When SiSe2 (space group I-42d) (on the lattice of SiS2) is calculated with HSE06, the calculated band gap is 2.51 eV. Measurements on unstrained SiSe2 (phase not stated) find a band gap of 2.4 eV.

When NaCl-type InAs (biaxially strained by +2% in the (001) plane) is calculated with HSE06, the calculated band gap is 0.00 eV. As measured, unstrained InAs (zinc blende, F-43m) has a band gap of 0.42 eV.

When Li3PSSe3 (space group Cm) is calculated with r2SCAN, the calculated band gap is 2.47 eV.

When NiTeSe (space group P3m1) (on the lattice of PdTeSe) is calculated with HISS, the calculated band gap is 0.00 eV.